Task: estimate the DFT (PBE) result for BaSc2O4 (space group P2_1/m).
Answer: density 4.40 g/cm³, signed distance to the hull of all other phases (positive above) 9 meV atom⁻¹ and atomisation energy per atom 6.52 eV atom⁻¹

Task: estimate the HSE06+D3 result for chalcopyrite copper indium diselenide.
Answer: V/N 24 A^3/atom
Experimentally, it has a volume of 24.29 Å³/atom (diffraction).

Task: estimate the r2SCAN meta-GGA result for La2MgMnNi8 (space group I-42d).
Answer: density 7.83 g/cm³, signed distance to the hull of all other phases (positive above) 39 meV atom⁻¹, atomisation energy per atom 4.39 eV atom⁻¹ and density of states at the Fermi level 0.71 per eV per atom

Task: estimate the r2SCAN meta-GGA result for PdAs3 (space group Im-3).
Answer: upper band edge of the filled d manifold -2.60 eV

Q: What does r2SCAN+U+rVV10 give for CaMnSi2O6 (space group C2/c)?
A: The maximum local magnetic moment is 4.21 μB, the Js is 0.00 T and the energy change from FM to the most stable non-FM ordering is -10 meV per magnetic atom.

Q: What does r2SCAN meta-GGA give for Ag2GeS3 (space group Cmc2_1)?
A: The r2SCAN electronic dielectric constant is 7.18.

Task: estimate the r2SCAN meta-GGA result for La3Ni (space group Pnma).
Answer: maximum local magnetic moment 0.04 μB, Js 0.04 T, magnitude of the spin polarisation of the Fermi-level density of states 12 % and energy change from FM to the most stable non-FM ordering 0.0 meV per magnetic atom

Q: What does r2SCANh give for BaCa2Bi2 (space group P-3m1)?
A: The net magnetization is 0.0 Bohr magnetons per atom.

Q: What does r2SCAN+rVV10 give for CsMgScSe2S (space group Cmcm)?
A: The calculated band gap is 2.2 eV.

Task: estimate the DFT (PBE) result for PrAlSi (space group I4_1md).
Answer: bulk modulus B 83 GPa

Task: estimate the HSE06 hybrid DFT result for AgAsS2 (space group Cc).
Answer: calculated band gap 1.2 eV
In experiments on AgAsS2 (C2/c), the band gap is 1.95 eV (powder, diffuse reflectance absorption edge).

Task: estimate the HSE06+D3 result for LaBiO2Te (space group Cmcm).
Answer: V/N 20 A^3/atom

Task: estimate the r2SCAN+U result for KVCl3 (space group P63/mmc).
Answer: formation energy from the elements -1.9 eV atom⁻¹
When KVCl3 (phase not stated) is measured, the formation enthalpy is -235.1 kcal/mol.

Q: What does r2SCAN+rVV10 give for Mg3PN (space group Imma)?
A: The V/N is 14 A^3/atom.

Q: What does an optimally tuned hybrid (PBE-based) give for CuTeSeBr (space group P2_1/c)?
A: The SR exact-exchange weight from optimal tuning is 26.8 % and the spread of the Wannier function used for tuning is 0.62 Å².

Task: estimate the r2SCAN+rVV10 result for CsNa2Bi (space group Fm-3m).
Answer: V/N 34 A^3/atom

Q: What does r2SCAN meta-GGA give for NiMnO2(OH)2 (space group P2_1/c)?
A: The density is 4.95 g/cm³, the signed distance to the hull of all other phases (positive above) is 26 meV atom⁻¹ and the atomisation energy per atom is 4.45 eV atom⁻¹.

Q: What does DFT (PBE) give for UMgSn (space group I4/mmm)?
A: The density is 8.25 g/cm³, the signed distance to the hull of all other phases (positive above) is 175 meV atom⁻¹, the atomisation energy per atom is 3.60 eV atom⁻¹ and the density of states at the Fermi level is 1.47 per eV per atom.

Task: estimate the DFT (PBE) result for ScNiBe2 (space group Cmcm).
Answer: V/N 13 A^3/atom

Q: What does r2SCAN meta-GGA give for RbCl3 (space group Pa-3)?
A: The calculated smallest direct gap is 3.06 eV.

Task: estimate the HSE06 hybrid DFT result for half-Heusler LuNiSb (space group F-43m).
Answer: calculated band gap 0.3 eV

Q: What does DFT (PBE) give for LiBaTe2 (space group P4/nmm)?
A: The formation energy from the elements is -1.3 eV atom⁻¹.

Q: What does r2SCAN meta-GGA give for LaAuSb (space group P6_3/mmc)?
A: The bulk modulus B is 70 GPa.

Task: estimate the PBEsol+DMFT at 600 K, paramagnetic result for ScCrF5 (space group C2/c) (double counting: following, kelvin: 600).
Answer: energy gap from paramagnetic DMFT 3.7 eV, largest long-time local moment (z component, paramagnetic DMFT) 3.9 μB and maximum instantaneous local moment along a single axis (DMFT) 3.95 μB